Mn2TiF8 [C2/m, No. 12] by r²SCAN+U -> formation energy -3.25 eV/atom
MgSc2HfS6 [R3, No. 146] by r2SCAN meta-GGA -> cohesive energy with spin-orbit coupling 5.27 eV/atom
CsNaAgCl3 [P21/m] by r²SCAN+rVV10 -> formation energy -1.68 eV/atom
RbAgHfF6 [P-31c, No. 163] by r2SCAN meta-GGA -> electron mass (in the ab plane) 0.66 m_e, electron mass (along c) 0.81 m_e
SrCa2Zn9 [R-3m] by r2SCAN meta-GGA (remark: metallic, and in good metals electrons carry most of the heat) -> bulk over shear modulus 1.65, longitudinal sound speed 4.39 km/s, transverse sound speed 2.54 km/s, mean sound speed 2.82 km/s, Debye temperature 315 K, minimum lattice thermal conductivity 0.74 W/(m K)
ScInTeSe [R3m, No. 160] by r²SCAN+rVV10 -> nearest neighbours (Sc–Se) 2.71 Å, nearest neighbours (Sc–Te) 2.94 Å, nearest neighbours (In–Te) 3.29 Å
La2RuAgN [P4/mmm] by r2SCAN meta-GGA -> elastic constant (C11) 158 GPa, elastic constant (C12) 47.6 GPa, elastic constant (C13) 60.7 GPa, elastic constant (C33) 319 GPa, elastic constant (C44) 27.3 GPa, elastic constant (C66) 27.9 GPa
Ca2Ag3Zn2 [C2/m, No. 12] by r2SCAN meta-GGA -> volume 21.0 Å³/atom
CeI2Br [P2_1/m, No. 11] by r²SCAN+U -> nearest neighbours (Ce–Br) 3.06 Å, nearest neighbours (Ce–I) 3.27 Å
Ir2CoSi [Cmcm] by r2SCAN meta-GGA -> formation energy -0.32 eV/atom
Co2MnGe [P4/mmm, No. 123] by r2SCAN meta-GGA -> calculated band gap 0.00 eV [expt.: Co2MnGe (L21 Heusler, Fm-3m): band gap = 0 eV (metallic, no gap)]
Sc4CSe2S [P2/m, No. 10] by r2SCAN meta-GGA -> states at the Fermi level 0.34 per eV per atom
YGaIrO6 [P-31c, No. 163] by r2SCAN meta-GGA -> Curie Weiss temperature -356 K
Ca3LaMg4 [P4/mmm, No. 123] by r2SCAN meta-GGA -> elastic constant (C11) 36.0 GPa, elastic constant (C12) 26.3 GPa, elastic constant (C13) 22.8 GPa, elastic constant (C33) 37.1 GPa, elastic constant (C44) 26.9 GPa, elastic constant (C66) 30.0 GPa
SmMgGa [P-62m, No. 189] by r2SCAN meta-GGA -> states at the Fermi level per eV per atom of its element (Sm 5d) 0.20, states at the Fermi level per eV per atom of its element (Ga 4s) 0.002, states at the Fermi level per eV per atom of its element (Ga 4p) 0.077
Rb4Ag2SbP [Amm2] by r²SCAN+rVV10 -> elastic constant (C11) 28.7 GPa, elastic constant (C12) 7.0 GPa, elastic constant (C13) 22.1 GPa, elastic constant (C22) 44.4 GPa, elastic constant (C23) 11.1 GPa, elastic constant (C33) 38.3 GPa